DFT results

We ran HSE12s on the (010) surface of K2HSBr (space group P21/m) (7.2 Å film) and found that its calculated minimum vertical band gap is 3.937 eV.
When the (010) surface of MgCdS2 (space group Pna21) (4.1 Å film) is calculated with TPSS, the electron affinity (EA) is 3.3 eV.
We ran r2SCAN on the (010) surface of V3WRu2 (space group Cmmm) (12.7 Å film) and found that its γ_surf is 3.1 J m⁻².
We ran HISS on the (100) surface of orthorhombic perovskite YGaO3 (8.3 Å film) and found that its calculated minimum vertical band gap is 5.021 eV.
We ran r2SCAN on the (101) surface of FeSn4 (space group P4/mcc) (4.2 Å film) and found that its calculated bandgap energy is 0.0 eV.
When the (100) surface of InAlBP3 (space group Pmn21) (11.1 Å film) is calculated with PET-OMat-S (machine-learned potential), the γ_surf is 0.5 J m⁻².
When the neutral O vacancy (VO) (next to 1 Al and 1 Zr) in Sr3ZrAl2O9 (space group P-3m1) (45-atom cell) is calculated with r2SCAN, the avg. 1NN radial relaxation around the defect (+ outward, − inward) is 0.177 Å and the maximum atomic displacement in the host lattice is 0.230 Å.
When a neutral Cu-on-Mg antisite defect (CuMg) in MgSc4Ir2Cu (space group R-3m) (32-atom cell) is calculated with HISS, the density of states N(E) averaged over approximately E_F ± 0.4 eV is 0.488 states/eV per atom.
When the (110) surface of InNiBi (space group F-43m) (11.2 Å film) is calculated with optPBE-vdW (remark: doubtful: it includes the strain energy of another functional's geometry), the γ_surf is 0.6 J m⁻².
When Na on the Ni site (NaNi) in NiAl2O4 (space group I41/amd) (1 in 4) is calculated with SCAN+rVV10 (remark: doubtful: the cells may be in different spin or electronic states, so their differences needn't come from the stated change), the density of states N(E) averaged over approximately E_F ± 0.4 eV is 0.180 states/eV per atom.
We ran HSE06 on Te on the Cl site (TeCl) in Rb2KRhCl6 (space group P-3m1) (1 in 18) and found that its calculated widest DOS gap near the Fermi level E_F is 1.398 eV, its calculated highest occupied to lowest unoccupied eigenvalue gap is 1.398 eV, its net magnetic moment of the simulation cell (spin only) is 1 Bohr magnetons and its largest atomic spin magnetic moment is 0.456 Bohr magnetons.
We ran GFN1-xTB (tight binding) on Ga on the Si site (GaSi) (site 5 of 5) in ordered Ge2.5Si2.5C (space group P1) (1 in 10) and found that its density of states N(E) averaged over approximately E_F ± 0.4 eV is 0.186 states/eV per atom.
When AgAlTe2 (space group P-4m2) is calculated with r2SCAN, the volume per atom is 31 Å3/atom. Measurements on AgAlTe2 (I-42d) find a volume of 29.31 Å³/atom (diffraction).
We ran r²SCAN+D3(BJ) on a two-dimensional crystal of Nb3WSe8 (space group Cm) (2 layers) and found that its cleavage energy E_cl is 0.5 J m⁻².
When the (010) surface of InAl2N3 (space group Cc) (9.7 Å film) is calculated with PBEsol, the VBM depth below vacuum is 5.3 eV.
We ran r2SCAN on Au on the Hg site (AuHg) in Mg3Cd2HgS6 (space group P3m1) (1 in 4) and found that its a-axis lattice constant is 4.084 Å, its lattice constant c is 19.94 Å, its ⟨d_NN⟩ (dopant site, 4-fold coordination) is 2.503 Å and its per-atom volume change ΔV/V_0 is -0.604 %.
When the (001) surface of Cs2PdH2 (space group Pnnm) (13.6 Å film) is calculated with HISS+SOC, the calculated minimum vertical band gap is 2.437 eV.
When the (101) surface of Mg3AuAg2 (space group P4/mmm) (9.3 Å film) is calculated with HSE06, the vacuum work function is 3.6 eV.
When Ir2O2F3 (space group C2/c) is calculated with PBEsol, the volume per atom is 11 Å3/atom.
We ran HSE12+SOC on the (010) surface of Li2NbO3 (space group C2/m) (13.2 Å film) and found that its calculated bandgap energy is 2.2 eV.
We ran r2SCAN on BaSn2Ge2 (space group I4/mmm) and found that its a-axis lattice constant is 5.005 Å, its lattice constant c is 11.43 Å, its density is 6.030 g/cc, its average nearest-neighbor distance is 3.025 Å and its minimum distance between any two atoms is 2.757 Å.
When the (001) surface of cotunnite PbCl2 (space group Pnma) (10.0 Å film) is calculated with TPSS (remark: doubtful: it includes the strain energy of another functional's geometry), the γ_surf is 0.2 J m⁻².
When the neutral S vacancy (VS) (site 2 of 2) in CsScS2 (space group R3m) (28-atom cell) is calculated with HSE06 (remark: doubtful: the moment doesn't fit the electron count, so bands are partly filled on this k-mesh), the calculated widest DOS gap near the Fermi level E_F is 2.245 eV, the calculated highest occupied to lowest unoccupied eigenvalue gap is 0.000 eV, the net magnetic moment of the simulation cell (spin only) is 0.750 Bohr magnetons and the largest atomic spin magnetic moment is 0.064 Bohr magnetons.
When a sheet of MgSnSi2O6 (space group R3) (3 layers) is calculated with LDA (remark: doubtful), the VBM depth below vacuum is 3.1 eV.
When substitutional Bi (BiAg) (site 1 of 2) in 4H-Ag (1 in 48) is calculated with v2-sregTM, the density of states N(E) averaged over approximately E_F ± 0.4 eV is 0.272 states/eV per atom.
When Ag on the Na site (AgNa) in Na2LiAu3 (space group P63/mmc) (1 in 12) is calculated with r2SCAN, the a-axis lattice constant is 5.540 Å, the lattice constant c is 8.594 Å, the ⟨d_NN⟩ (dopant site, 16-fold coordination) is 3.195 Å and the per-atom volume change ΔV/V_0 is -1.012 %.
We ran DD-PBE0 on a neutral In-on-V antisite in InVO4 (space group Pnc2) (24-atom cell) and found that its calculated widest DOS gap near the Fermi level E_F is 2.564 eV and its calculated highest occupied to lowest unoccupied eigenvalue gap is 0.000 eV.
We ran MACE-MPA-0 (machine-learned potential) on HfW3C4 (space group C2/m) and found that its formation energy is -0.2 eV atom⁻¹.
We ran r2SCAN on the neutral Pd vacancy (Vac_Pd) in VPdS2 (space group P-6m2) (36-atom cell) and found that its avg. 1NN radial relaxation around the defect (+ outward, − inward) is -0.061 Å and its maximum atomic displacement in the host lattice is 0.133 Å.
When Pb on the Sn site (PbSn) in Ag2MnSnS4 (space group I-4) (1 in 4) is calculated with evGW@r²SCAN, the calculated widest DOS gap near the Fermi level E_F is 0.847 eV and the calculated highest occupied to lowest unoccupied eigenvalue gap is 0.847 eV. In experiments on undoped Ag2MnSnS4 (monoclinic), the band gap is 2.0 eV.
When Si on the Ga site (SiGa) in Ba2Mg6Ga3 (space group P31m) (1 in 9) is calculated with PET-OMat-S (machine-learned potential), the substitution energy E_sub is 0.0 eV.
We ran optB86b-vdW on the (110) surface of Rh5Pt (space group P4/mmm) (7.6 Å film) and found that its density of states N(E) averaged over approximately E_F ± 0.2 eV is 1.871 states/eV per atom.